[HSE06] Ag3SF (space group R3): electronic dielectric constant = 5.39, index of refraction = 2.32, n_max − n_min = 0.018, R (below E_g) = 0.158, electronic polarizability volume = 13.7 Å³ per formula unit
[r²SCAN and r²SCAN+rVV10] TiS2 (space group #186): electronic dielectric constant = 15.4, lattice contribution to the static dielectric constant = 94.7, index of refraction = 3.92, n_max − n_min = 1.936, R (below E_g) = 0.352, electronic polarizability volume = 11.6 Å³ per formula unit [observed: TiS2 (P-3m1): electronic permittivity 13.7 (in the basal plane, infrared reflectivity), refractive index 3.79 (at 589 nm, only one index listed)]
[r²SCAN+U and HSE06] Na2MnGeO4 (space group #7): electronic dielectric constant = 2.75, lattice contribution to the static dielectric constant = 3.08, index of refraction = 1.66, n_max − n_min = 0.025, R (below E_g) = 0.061, electronic polarizability volume = 9.74 Å³ per formula unit
[HSE06] Bi2ZnPdO6 (space group #146): electronic dielectric constant = 7.07, index of refraction = 2.66, n_max − n_min = 0.092, R (below E_g) = 0.206, electronic polarizability volume = 20.2 Å³ per formula unit
[HSE06] CdSbS2Cl (space group #62): electronic dielectric constant = 6.76, index of refraction = 2.60, n_max − n_min = 0.498, R (below E_g) = 0.197, electronic polarizability volume = 18.8 Å³ per formula unit
[r²SCAN+rVV10 and PBEsol+U] Li2UBr6 (space group #163): electronic dielectric constant = 3.71, lattice contribution to the static dielectric constant = 3.63, index of refraction = 1.93, n_max − n_min = 0.119, R (below E_g) = 0.100, electronic polarizability volume = 29.0 Å³ per formula unit
[r²SCAN+U and HSE06] Sr2VO4 (space group #14): electronic dielectric constant = 3.51, lattice contribution to the static dielectric constant = 10.9, index of refraction = 1.87, n_max − n_min = 0.057, R (below E_g) = 0.092, electronic polarizability volume = 11.5 Å³ per formula unit [observed: Sr2VO4 (tetragonal K2NiF4-type, I4/mmm): electronic permittivity 5.93 (ceramic, 13 K, infrared reflectivity)]
[HSE06] Cs3Y2I9 (space group #194): electronic dielectric constant = 3.51, index of refraction = 1.87, n_max − n_min = 0.006, R (below E_g) = 0.093, electronic polarizability volume = 69.4 Å³ per formula unit